We ran PBE+D3(BJ) on a 2D slab of Ge₂CO₂ (I4̄m2) (1 layer) and found that its formation energy is -0.64 eV per atom.
We ran TPSS on the (112̄0) face of AlBN₂ (P3m1) (5.7 Å film) and found that its theoretical smallest direct gap is 2.570 eV.
We ran PBEsol+D3 on Ga₃PAs₂ (I4̄m2) and found that its theoretical band gap is 0.90 eV.
We ran GGA-PBE on the (100) face of aluminum phosphate (I4̄) (5.1 Å film) and found that its theoretical smallest direct gap is 5.591 eV.
When the (112̄0) face of PdNiAgIn₂ (P3m1) (6.5 Å film) is calculated with PW91, the work function is 4.20 eV.
When HfZrTi₂O₈ (I4̄m2) is calculated with GGA-PBE, the volume is 12.4 Å³ per atom.
When ScAlB₂N₄ (P3m1) is calculated with DFT-LDA, the hole mass (harmonic mean over directions) is 0.750 m_e and the highest zone-centre vibration of the computed cell is 1162 cm⁻¹.
We ran PET-OMat-S (machine-learned potential) on Cd₆S₅Te (P3m1) and found that its shear modulus (Hill average) is 16.40 GPa, its Young's modulus (Hill average) is 44.24 GPa, its elastic constant C11 is 70.94 GPa, its elastic constant C12 is 39.80 GPa, its elastic constant C13 is 33.80 GPa and its elastic constant C33 is 82.87 GPa.
When the (11-20) surface of wurtzite GaSb (P63mc) (8.6 Å film) is calculated with DFT-LDA, the theoretical smallest direct gap is 1.220 eV. In the lab, GaSb (P63mc) shows a band gap of 0.84 eV (nanostructure, monochromated valence EELS onset).
We ran DFT-LDA on In substituting for Al in Ti2AlN (P63/mmc) (1 in 8) (remark: doubtful: it includes the strain energy of another functional's geometry) and found that its substitution energy is 0.35 eV.
When the (11-20) surface of ScV2N2Br (P-6m2) (4.7 Å film) is calculated with GGA-PBE, the work function is 3.33 eV.
We ran SevenNet-0 (machine-learned potential) on the (101) face of RuCuAl₄ (P4/mmm) (10.0 Å film) and found that its surface energy is 1.09 J/m².